Within r2SCAN+rVV10, C18H30F2O2P2 (P-1) is found to have a fluorine electric field gradient (Vzz) of 27.9 ×10²¹ V/m² and an EFG asymmetry parameter η at the F site of 0.17. Ge1 Si2 V5 (I4/mcm) was studied in r2SCAN, where its germanium electric field gradient (Vzz) equals 4.04 ×10²¹ V/m², its EFG asymmetry parameter η at the Ge site equals 0.00, its size of the Ge NMR quadrupolar coupling CQ equals 19.1 MHz, its maximum germanium nuclear quadrupole resonance (NQR) frequency equals 3.19 MHz, its silicon electric field gradient (Vzz) equals 1.83 ×10²¹ V/m² and its EFG asymmetry parameter η at the Si site equals 0.37. alpha′-NaV2O5 was studied in r2SCAN+U, where its sodium electric field gradient (Vzz) equals -0.65 ×10²¹ V/m², its EFG asymmetry parameter η at the Na site equals 0.64, its size of the Na NMR quadrupolar coupling CQ equals 1.64 MHz, its maximum sodium nuclear quadrupole resonance (NQR) frequency equals 0.874 MHz, its vanadium electric field gradient (Vzz) equals 5.25 ×10²¹ V/m² and its EFG asymmetry parameter η at the V site equals 0.54. NbB2 (I41/amd) was studied in r2SCAN, where its niobium electric field gradient (Vzz) equals -2.54 ×10²¹ V/m², its EFG asymmetry parameter η at the Nb site equals 0.00, its size of the Nb NMR quadrupolar coupling CQ equals 19.7 MHz, its maximum niobium nuclear quadrupole resonance (NQR) frequency equals 3.28 MHz, its boron electric field gradient (Vzz) equals 0.20 ×10²¹ V/m² and its EFG asymmetry parameter η at the B site equals 0.28. In the lab, NbB2 (P6/mmm) shows a quadrupole coupling of 33.6 MHz (for Nb, for ⁹³Nb, by nuclear magnetic resonance, on a powder). MnNi9Sn2 (P4/mmm) was studied in r2SCAN, where its manganese electric field gradient (Vzz) equals 0.41 ×10²¹ V/m², its EFG asymmetry parameter η at the Mn site equals 0.00, its size of the Mn NMR quadrupolar coupling CQ equals 3.29 MHz, its maximum manganese nuclear quadrupole resonance (NQR) frequency equals 0.986 MHz, its tin electric field gradient (Vzz) equals 0.80 ×10²¹ V/m² and its EFG asymmetry parameter η at the Sn site equals 0.00. BaIrTeO6 (P312) was studied in r2SCAN, where its oxygen electric field gradient (Vzz) equals -11.3 ×10²¹ V/m², its EFG asymmetry parameter η at the O site equals 0.84, its size of the O NMR quadrupolar coupling CQ equals 7.02 MHz and its maximum oxygen nuclear quadrupole resonance (NQR) frequency equals 1.90 MHz. Al1 In3 La2 Zn4 (P-4m2) was studied in r2SCAN, where its lanthanum electric field gradient (Vzz) equals 5.48 ×10²¹ V/m², its EFG asymmetry parameter η at the La site equals 0.12, its size of the La NMR quadrupolar coupling CQ equals 27.3 MHz, its maximum lanthanum nuclear quadrupole resonance (NQR) frequency equals 5.85 MHz, its aluminum electric field gradient (Vzz) equals -2.23 ×10²¹ V/m² and its EFG asymmetry parameter η at the Al site equals 0.00. Within r2SCAN+rVV10, I2 Pd1 Se1 (P-1) is found to have a selenium electric field gradient (Vzz) of 34.8 ×10²¹ V/m² and an EFG asymmetry parameter η at the Se site of 0.09. Co1 Ga1 Ru1 Zn1 (I-4m2) was studied in r2SCAN, where its gallium electric field gradient (Vzz) equals -2.35 ×10²¹ V/m², its EFG asymmetry parameter η at the Ga site equals 0.00, its size of the Ga NMR quadrupolar coupling CQ equals 9.73 MHz and its maximum gallium nuclear quadrupole resonance (NQR) frequency equals 4.87 MHz. Ag4Au5Ga (P-1) was studied in r2SCAN, where its gallium electric field gradient (Vzz) equals 1.58 ×10²¹ V/m², its EFG asymmetry parameter η at the Ga site equals 0.47, its size of the Ga NMR quadrupolar coupling CQ equals 6.51 MHz and its maximum gallium nuclear quadrupole resonance (NQR) frequency equals 3.38 MHz. NbCo4Ga (F-43m) was studied in r2SCAN, where its niobium electric field gradient (Vzz) equals 0.00 ×10²¹ V/m², its cobalt electric field gradient (Vzz) equals -5.53 ×10²¹ V/m², its EFG asymmetry parameter η at the Co site equals 0.00, its size of the Co NMR quadrupolar coupling CQ equals 56.1 MHz, its maximum cobalt nuclear quadrupole resonance (NQR) frequency equals 12.0 MHz and its gallium electric field gradient (Vzz) equals 0.00 ×10²¹ V/m². ScHf4In (Cmmm) was studied in r2SCAN, where its scandium electric field gradient (Vzz) equals -2.85 ×10²¹ V/m², its EFG asymmetry parameter η at the Sc site equals 0.18, its size of the Sc NMR quadrupolar coupling CQ equals 15.2 MHz, its maximum scandium nuclear quadrupole resonance (NQR) frequency equals 3.24 MHz, its indium electric field gradient (Vzz) equals 3.36 ×10²¹ V/m² and its EFG asymmetry parameter η at the In site equals 0.36. La3FeSb (Pm-3m) was studied in r2SCAN+rVV10, where its lanthanum electric field gradient (Vzz) equals 19.4 ×10²¹ V/m², its EFG asymmetry parameter η at the La site equals 0.00, its size of the La NMR quadrupolar coupling CQ equals 96.8 MHz, its maximum lanthanum nuclear quadrupole resonance (NQR) frequency equals 20.7 MHz, its iron electric field gradient (Vzz) equals 0.00 ×10²¹ V/m² and its antimony electric field gradient (Vzz) equals 0.00 ×10²¹ V/m². CuSCN (cuprous thiocyanate) (P63mc) was studied in r2SCAN, where its copper electric field gradient (Vzz) equals -2.88 ×10²¹ V/m², its EFG asymmetry parameter η at the Cu site equals 0.00, its size of the Cu NMR quadrupolar coupling CQ equals 15.3 MHz, its maximum copper nuclear quadrupole resonance (NQR) frequency equals 7.65 MHz, its carbon electric field gradient (Vzz) equals -2.53 ×10²¹ V/m² and its EFG asymmetry parameter η at the C site equals 0.00. Co1 Cu2 Pd5 (I4/mmm) was studied in r2SCAN, where its cobalt electric field gradient (Vzz) equals -3.38 ×10²¹ V/m², its EFG asymmetry parameter η at the Co site equals 0.00, its size of the Co NMR quadrupolar coupling CQ equals 34.3 MHz, its maximum cobalt nuclear quadrupole resonance (NQR) frequency equals 7.36 MHz, its copper electric field gradient (Vzz) equals 1.47 ×10²¹ V/m² and its EFG asymmetry parameter η at the Cu site equals 0.46. Fe1 Ga1 Sc1 (Imma) was studied in r2SCAN, where its scandium electric field gradient (Vzz) equals 1.16 ×10²¹ V/m², its EFG asymmetry parameter η at the Sc site equals 0.60, its size of the Sc NMR quadrupolar coupling CQ equals 6.19 MHz, its maximum scandium nuclear quadrupole resonance (NQR) frequency equals 1.28 MHz, its iron electric field gradient (Vzz) equals -4.52 ×10²¹ V/m² and its EFG asymmetry parameter η at the Fe site equals 0.30. Within r2SCAN, Cu1 Ge1 In1 S4 (I-4) is found to have a sulfur electric field gradient (Vzz) of -13.1 ×10²¹ V/m², an EFG asymmetry parameter η at the S site of 0.82, a size of the S NMR quadrupolar coupling CQ of 21.9 MHz and a maximum sulfur nuclear quadrupole resonance (NQR) frequency of 12.1 MHz. Ca3 Ga2 Zn3 (Cmcm) was studied in r2SCAN, where its gallium electric field gradient (Vzz) equals 4.58 ×10²¹ V/m², its EFG asymmetry parameter η at the Ga site equals 0.62, its size of the Ga NMR quadrupolar coupling CQ equals 18.9 MHz and its maximum gallium nuclear quadrupole resonance (NQR) frequency equals 10.1 MHz. Within r2SCAN, CaZnO2 (P3121) is found to have a calcium electric field gradient (Vzz) of 4.13 ×10²¹ V/m², an EFG asymmetry parameter η at the Ca site of 0.65, a size of the Ca NMR quadrupolar coupling CQ of 4.07 MHz, a maximum calcium nuclear quadrupole resonance (NQR) frequency of 0.834 MHz, a zinc electric field gradient (Vzz) of -5.47 ×10²¹ V/m² and an EFG asymmetry parameter η at the Zn site of 0.64. Sr2(CN2)I2 (C2/m) was studied in r2SCAN+rVV10, where its nitrogen electric field gradient (Vzz) equals 1.37 ×10²¹ V/m², its EFG asymmetry parameter η at the N site equals 0.35, its size of the N NMR quadrupolar coupling CQ equals 0.677 MHz, its maximum nitrogen nuclear quadrupole resonance (NQR) frequency equals 0.566 MHz, its iodine electric field gradient (Vzz) equals 6.20 ×10²¹ V/m² and its EFG asymmetry parameter η at the I site equals 0.27. B2 Mg2 Rh5 W1 (P4/mbm) was studied in r2SCAN, where its boron electric field gradient (Vzz) equals 0.15 ×10²¹ V/m², its EFG asymmetry parameter η at the B site equals 0.52, its size of the B NMR quadrupolar coupling CQ equals 0.145 MHz and its maximum boron nuclear quadrupole resonance (NQR) frequency equals 0.076 MHz. Within r2SCAN, Cs3 Nb5 O14 (P31m) is found to have a cesium electric field gradient (Vzz) of 6.87 ×10²¹ V/m², an EFG asymmetry parameter η at the Cs site of 0.80, a size of the Cs NMR quadrupolar coupling CQ of 0.570 MHz and a maximum cesium nuclear quadrupole resonance (NQR) frequency of 0.114 MHz. CaNiSi (P213) was studied in r2SCAN, where its calcium electric field gradient (Vzz) equals -0.24 ×10²¹ V/m², its EFG asymmetry parameter η at the Ca site equals 0.00, its size of the Ca NMR quadrupolar coupling CQ equals 0.232 MHz, its maximum calcium nuclear quadrupole resonance (NQR) frequency equals 0.050 MHz, its nickel electric field gradient (Vzz) equals 0.40 ×10²¹ V/m² and its EFG asymmetry parameter η at the Ni site equals 0.00. Ga1 Pd1 Sr1 Zn2 (Imm2) was studied in r2SCAN, where its strontium electric field gradient (Vzz) equals -1.47 ×10²¹ V/m², its EFG asymmetry parameter η at the Sr site equals 0.44, its size of the Sr NMR quadrupolar coupling CQ equals 10.8 MHz, its maximum strontium nuclear quadrupole resonance (NQR) frequency equals 1.78 MHz, its palladium electric field gradient (Vzz) equals 6.56 ×10²¹ V/m² and its EFG asymmetry parameter η at the Pd site equals 0.07.